Computed values

[HSE06@PBE] AlBN2 (#115), ε_biax = -1.2% in the (001) plane: computed band gap Eg = 4.58 eV
[PBE] NiAs-type chromium monotelluride (#194), ε_biax = -1.2% in the (11-20) plane: net magnetic moment μ = 1.66 Bohr magnetons per atom [experimental value: unstrained CrTe (hexagonal pyrrhotite structure, P63/mmc): saturation moment per atom 1.2 μB (0 K)]
[HSEsol] spinel silicon nitride: computed band gap Eg = 4.68 eV [experimental value: band gap 4.8 eV (c (cubic))]
[LDA] TlScF4 (#123): enthalpy of formation = -3.34 eV atom⁻¹
[rev-vdW-DF2] Tl4Ga4SSe7 (#156), at a pressure of 2 GPa: volume per atom = 25.8 Å^3/atom
[rigid-ion Morse (force field)] BaSrTiSnO6 (#47): volume per atom = 13.1 Å^3/atom
[PBEsol] NbRhCo2 (#123): ab-plane ρ × λ = 9.263 10⁻¹⁶ Ω m², c-axis resistivity–mean free path product = 8.597 10⁻¹⁶ Ω m²
[PBE] C15 CaRh2, at a pressure of 5 GPa: lowest zone-center optical phonon frequency (negative if imaginary) = 91.20 cm-1
[SCAN] cubic perovskite magnesium titanate: volume per atom = 11.1 Å^3/atom [experimental value: MgTiO3 (R-3): volume 10.25 Å³/atom (diffraction)]
[PET-OMAD-S (machine-learned potential)] 3R-copper aluminum oxide, ε_biax = +2.4% in the (0001) plane: volume per atom = 10.3 Å^3/atom [experimental value: unstrained CuAlO2 (R-3m): volume 10.04 Å³/atom (diffraction)]
[WC] MnS (manganese sulfide) (#166), uniaxial strain ε = -0.8% along [0001]: net magnetic moment μ = 0.00 Bohr magnetons per atom
[optB88-vdW] Co2Ni3Si10 (Immm), +0.8% uniaxial strain along [010]: D(E) averaged from about 0.4 eV below to about 0.4 eV above EF = 0.170 states/eV per atom
[PBE+U] RbCoSnF7 (Cmcm): volume per atom = 14.9 Å^3/atom
[r2SCAN+D4] hexagonal lanthanum oxide (#164), ε_biax = +0.75% in the (10-10) plane: computed band gap Eg = 4.24 eV [experimental value: unstrained La2O3 (P-3m1): band gap 6.0 eV (indirect, approximate)]
[PET-OMAD-S+D3(BJ) (machine-learned potential)] Mo2SSe2Te (#156): lowest zone-center optical phonon frequency (negative if imaginary) = 33.16 cm-1
[SevenNet-0 (machine-learned potential)] TaNb2C3 (#8): enthalpy of formation = -0.48 eV atom⁻¹
[rSCAN] Na2O (sodium oxide) (#224), lattice fixed to that of Ag2O: computed smallest direct gap = 1.157 eV
[PBEsol] Sr2HfFeO6 (#123), lattice fixed to that of Sr2RuFeO6: average nearest-neighbor distance = 2.048 Å, average Hf-site bond length (6 nearest neighbors) = 1.991 Å
[PBEsol+D3(BJ)] clinoenstatite-type magnesium metagermanate, at a pressure of 6 GPa: volume per atom = 10.4 Å^3/atom [experimental value: MgGeO3 (C2/c) at ambient pressure: volume 10.88 Å³/atom (293 K, diffraction)]
[PET-OMAD-S (machine-learned potential)] SnO (tin monoxide), two-dimensional structure, uniaxially strained by +4.8% along a shortest lattice vector: lowest zone-center optical phonon frequency (negative if imaginary) = 106.7 cm-1
[PBEsol] TaSiC2 (#156): enthalpy of formation = 0.37 eV atom⁻¹
[WC] Cd4S3Se (#166), at a pressure of 1.5 GPa (remark: doubtful): D(E) averaged from about 0.2 eV below to about 0.2 eV above EF = 0.082 states/eV per atom
[PBE+D3(BJ)] Na2ZnSiSe4 (#164): volume per atom = 24.2 Å^3/atom
[r2SCAN] LaAlO3 (lanthanum aluminate) (#74) (remark: doubtful: it includes the strain energy of another functional's geometry): enthalpy of formation = -3.68 eV atom⁻¹ [experimental value: La2Al2O6 (R-3c): formation enthalpy -3588 kJ/mol (298 K)]
[PBE] wurtzite cadmium selenide (#186), ε_biax = +2.4% in the (0001) plane (remark: without LO-TO splitting): highest optical phonon frequency at Γ = 171 cm-1
[HSEsol] alpha-sodium disulfide: computed band gap Eg = 1.85 eV
[PBEsol] HgGeTe2, sheet: cell parameter a = 4.341 Å, average nearest-neighbor distance = 2.701 Å, thickness excluding van der Waals radii = 4.976 Å, minimum distance from Ge to its nearest neighbors = 2.634 Å, maximum distance from Ge to its first-shell neighbors = 2.816 Å
[PBE+D3(BJ)] In4TeSe2S (P3m1), P3m1 order with 25% unlike pairs: cell parameter a = 4.065 Å, c = 16.74 Å, ρ = 5.384 g cm⁻³, average nearest-neighbor distance = 2.678 Å
[PBE] Zr2Au (#139): ρ = 9.854 g cm⁻³, average nearest-neighbor distance = 2.998 Å, cell parameter a = 3.309 Å, c = 11.68 Å, average Zr-site bond length (12 nearest neighbors) = 3.148 Å [experimental value: a = 3.28, c = 11.6 Å (C11b)]
[r2SCAN+rVV10] MoSSe, two-dimensional structure, uniaxially strained in-plane by +0.75%, normal to a shortest lattice vector (remark: doubtful): ionization potential (IP) = 6.23 eV
[rev-vdW-DF2] Sb2Te3 (antimony telluride) (#15), at a pressure of 2 GPa: volume per atom = 31.1 Å^3/atom [experimental value: Sb2Te3 (R-3m) at ambient pressure: volume 31.24 Å³/atom (diffraction)]
[SevenNet-l3i5 (machine-learned potential)] PtCrO2 (#166) (remark: not the ground state): volume per atom = 11.7 Å^3/atom